Simulation summary

| formula | symmetry | system | expt. | theory | result |
|---|---|---|---|---|---|
| MnSbS2Br | C2/m | no spin | MnSbS2Br (C2/m): a = 12.669, b = 3.851, c = 9.585 Å (diffraction, on the paper's own axes) | PBEsol | unit-cell parameter a 12.27 angstrom; unit-cell parameter b 3.566 angstrom; c lattice constant 8.627 angstrom; ρ 5.648 g/cm3; average nearest-neighbor distance 2.363 angstrom |
| Co6Ge4C | P63/mmc | - | - | PBE | unit-cell parameter a 5.033 angstrom; c lattice constant 12.50 angstrom |
| NiWMo₂ | Cmm2, orthorhombic | +0.8% uniaxial strain along [100] | - | PBEsol | unit-cell parameter a 3.244 angstrom; unit-cell parameter b 4.208 angstrom; c lattice constant 8.353 angstrom; ρ 12.65 g/cm3; average nearest-neighbor distance 2.560 angstrom; shortest bond length from Ni to its first coordination sphere 2.526 angstrom |
| HfVO₄ | I4̄m2, tetragonal | started as I-4m2 | - | PBEsol | unit-cell parameter a 3.840 angstrom; c lattice constant 9.923 angstrom; ρ 6.658 g/cm3; average nearest-neighbor distance 1.947 angstrom; minimum distance from V to any other atom 1.930 angstrom |
| HfZrSi₂O₈ | I4̄m2, tetragonal | - | - | PBEsol | unit-cell parameter a 6.590 angstrom; c lattice constant 5.973 angstrom; ρ 5.812 g/cm3; average nearest-neighbor distance 1.713 angstrom; shortest bond length from Si to its first coordination sphere 1.632 angstrom; d_max from Si to its first coordination shell 1.633 angstrom |
| MnFe₂Ni₉ | P3̄m1, trigonal | +3% biaxial strain in the (0001) plane | - | PBEsol | unit-cell parameter a 5.090 angstrom; c lattice constant 5.956 angstrom; ρ 8.634 g/cm3; average nearest-neighbor distance 2.460 angstrom; shortest bond length from Ni to its first coordination sphere 2.454 angstrom; d_max from Ni to its first coordination shell 2.566 angstrom |
| HfNbSi₂C₄ | P3m1, trigonal | - | - | PBEsol | unit-cell parameter a 3.266 angstrom; c lattice constant 21.79 angstrom; ρ 6.197 g/cm3; average nearest-neighbor distance 1.953 angstrom; shortest bond length from Hf to its first coordination sphere 2.070 angstrom; d_max from Hf to its first coordination shell 2.275 angstrom |
| InFe₃O₆ | R3, rhombohedral | +3% biaxial strain in the (0001) plane | - | PBEsol | unit-cell parameter a 5.288 angstrom; c lattice constant 13.42 angstrom; ρ 5.801 g/cm3; average nearest-neighbor distance 1.976 angstrom; shortest bond length from Fe to its first coordination sphere 1.952 angstrom; d_max from Fe to its first coordination shell 2.166 angstrom |
| TaTi₄C₅ | R3̄m, rhombohedral | +1.5% biaxial strain in the (0001) plane | - | PBEsol | unit-cell parameter a 3.112 angstrom; c lattice constant 37.05 angstrom; ρ 6.934 g/cm3; average nearest-neighbor distance 2.172 angstrom; shortest bond length from C to its first coordination sphere 2.156 angstrom; d_max from C to its first coordination shell 2.200 angstrom |
| niobium subcarbide | Pnma, orthorhombic | +0.8% uniaxial strain along [010] | unstrained Nb2C (Fe2N type, P63/mmc): density 7800 kg/m³ | PBEsol | unit-cell parameter a 10.83 angstrom; unit-cell parameter b 3.093 angstrom; c lattice constant 4.932 angstrom; ρ 7.954 g/cm3; average nearest-neighbor distance 2.169 angstrom; shortest bond length from Nb to its first coordination sphere 2.169 angstrom |
| FePtNi | P3m1, trigonal | - | - | PBEsol | unit-cell parameter a 2.640 angstrom; c lattice constant 6.247 angstrom; ρ 13.63 g/cm3; average nearest-neighbor distance 2.510 angstrom; shortest bond length from Ni to its first coordination sphere 2.446 angstrom; d_max from Ni to its first coordination shell 2.660 angstrom |
| Ba₂SbVO₆ | P4/mmm, tetragonal | no spin | - | PBE | unit-cell parameter a 4.138 angstrom; c lattice constant 8.246 angstrom; ρ 6.388 g/cm3; average nearest-neighbor distance 2.174 angstrom |
| Ga₂Al₃P₃As₂ | R3m, rhombohedral | +0.75% biaxial strain in the (0001) plane | - | PBE | unit-cell parameter a 3.988 angstrom; c lattice constant 48.32 angstrom; ρ 3.467 g/cm3; average nearest-neighbor distance 2.412 angstrom; shortest bond length from Ga to its first coordination sphere 2.391 angstrom; d_max from Ga to its first coordination shell 2.488 angstrom |
| ordered Ga₀.₅Al₀.₅P | P4̄m2, tetragonal | - | - | PBEsol | unit-cell parameter a 3.858 angstrom; c lattice constant 5.452 angstrom; ρ 3.246 g/cm3; average nearest-neighbor distance 2.361 angstrom; shortest bond length from P to its first coordination sphere 2.361 angstrom; d_max from P to its first coordination shell 2.363 angstrom |
| In₃NPAs | Imm2, orthorhombic | - | - | r2SCAN | unit-cell parameter a 4.025 angstrom; unit-cell parameter b 4.029 angstrom; c lattice constant 16.80 angstrom; ρ 5.662 g/cm3; average nearest-neighbor distance 2.408 angstrom |
| IrCo2 | C2/c | -0.75% biaxial strain in the (001) plane | - | PBE | unit-cell parameter a 7.706 angstrom; unit-cell parameter b 4.480 angstrom; c lattice constant 4.919 angstrom; ρ 14.23 g/cm3; average nearest-neighbor distance 2.552 angstrom; shortest bond length from Co to its first coordination sphere 2.551 angstrom |